Crystal; Space group; System; experimental value; Method; Remark; Calculated band gap [eV]
Ga4 Ni3 Pd1 Pt4; Cm, #8; -; -; r2SCAN; -; 0.00
Au2 Co1 Pd1 Sn4; C2/m, #12; -1.6% isotropic strain within the (100) plane; -; PBEsol; -; 0.00
Pd6 Ta7; R-3m, #166; -; -; optB88-vdW; -; 0.00
B4 N3 P1; Amm2, #38; -; -; HSE03; -; 1.20
Ag1 Ca1 Si2 Zn1; C2, #5; -; -; HSE06; -; 0.00
BiVF6; R-3; on the lattice of BiCrF6; -; PBEsol; -; 0.00
Co2 Cu3 Pt3; Pm, #6; -; -; r2SCAN; -; 0.00
Bi1 Cl6 Cs1; R-3m, #166; -; -; WC; -; 0.77
ThCu2Sb2; P-3m1; +2.25% biaxial strain in the (0001) plane, other dimensions held; -; OFR2; -; 0.00
Bi5 In1 Sr2; I4/mmm, #139; Fmmm symmetry prior to relaxation; -; BLYP; -; 0.00
Ge1 Hg2 Se4; I-42m, #121; -; Ge1 Hg2 Se4 (I-4): band gap 1.17 eV (powder, UV-vis diffuse reflectance); HSE06; -; 1.42
Nb10FeCo; I4/mmm; -; -; r2SCAN; -; 0.00
C4H10N4O2; P21/c, #14; under +1.8% shear between [010] and [001]; -; SCAN0; -; 6.74
Cr1 Te4 V2; C2/m, #12; -; -; PBEsol; -; 0.00
Hf2 Sn1 Te6; C2/m, #12; constrained to the Hf2VTe6 lattice; -; rVV10; -; 0.00
C20H10N2; P-1, #2; at a pressure of 4 GPa; -; HSE06+D3; doubtful: the cell isn't fully relaxed; 1.26
Ag4 Au1 Cu1 Sn4; Pm, #6; +1% isotropic strain within the (001) plane; -; PBEsol; -; 0.00
Cu3 S4 Sb1; P-43m, #215; -; Cu3 S4 Sb1 (famatinite, I-42m): band gap 0.74 eV (298 K); HSE06; -; 0.00
Cu2 S1 Sn1 Te3 Zn1; Cm, #8; -; -; HSE06; doubtful; 0.51
PF5; P4/n; -; -; DD-PBE0; -; 13.41
Li2CuSbS4; Pc; -; -; TASK; -; 1.54
C18H10Cl2O2S2; P-1; -0.75% uniaxial strain along [100]; unstrained C18H10Cl2O2S2 (P-1): optical gap 2.08 eV (295 K, optical spectroscopy); HSE06+D3; -; 2.05
Ga1 Pd1 Sr1; P-62m, #189; -; -; LDA; -; 0.00
As1 Cd2 Cs4 Mg2 Sb3; Fmm2, #42; at a pressure of 2 GPa; -; PBE0-1/3; -; 1.96